Simulation summary

monoclinic HfTiIr₂Si₄ (space group Pm), -1% uniaxial deformation along [010] / r²SCAN / volume per atom: 14.7 A^3/atom
hexagonal BaSi₂ (space group P6/mmm), at p = 2 GPa / r2SCAN+D3(BJ) / volume per atom: 24.1 A^3/atom [measured: BaSi2 (P6/mmm) at ambient pressure: volume = 26.87 Å³/atom (diffraction)]
tetragonal GeSc₂Se₂Te₂ (space group I4̄m2) / LDA / volume per atom: 24.5 A^3/atom
tetragonal Sr₂NbPbO₆ (space group P4/mmm) / MACE-MPA-0 (machine-learned potential) / volume per atom: 15.4 A^3/atom
trigonal SrGaSnH (space group P3m1) / LDA / volume per atom: 20.5 A^3/atom [measured: volume = 22.59 Å³/atom (diffraction)]
trigonal InGaAlAs₃ (space group P3m1) / PET-MAD-S 1.6 (machine-learned potential) / volume per atom: 24.7 A^3/atom
rhombohedral Pr₂Cr₁₇B₃ (space group R3̄m) / GGA-PBE / volume per atom: 13.2 A^3/atom
NbN (space group I41md) / GGA-PBEsol / volume per atom: 10.7 A^3/atom [measured: NbN (Fm-3m): volume = 10.47 Å³/atom (diffraction)]
orthorhombic Hf₂ZrRuN₄ (space group Pmmm), (001) biaxial strain, ε = -0.8% / r²SCAN / volume per atom: 11.2 A^3/atom
orthorhombic WMo₂ReS₈ (space group Pmm2), +2% uniaxial deformation along [100] / PBE+D3(BJ) / volume per atom: 17.4 A^3/atom
trigonal Mn₂Sb₂Te₅ (space group P3̄m1) / rev-vdW-DF2 / volume per atom: 28.6 A^3/atom
trigonal CrTaNb₄N₆ (space group P3m1) / GGA-PBE / volume per atom: 10.5 A^3/atom
orthorhombic Ta₂O₅ (space group Cmmm) / r²SCAN / volume per atom: 13.9 A^3/atom [measured: Ta2O5 (Pmmm): volume = 12.73 Å³/atom (diffraction)]
cubic Cu₆FeGeS₈ (space group F4̄3m) / PET-OMat-S (machine-learned potential) / volume per atom: 18.0 A^3/atom
orthorhombic Hf₂TaNbC₄ (space group Imma), Imma ordered phase, 62% dissimilar pairs / GGA-PBE / volume per atom: 11.8 A^3/atom
WC-type MoP, (0001) biaxial strain, ε = +2.4% / rSCAN / volume per atom: 14.9 A^3/atom [measured: unstrained MoP (P-6m2): volume = 14.35 Å³/atom (diffraction)]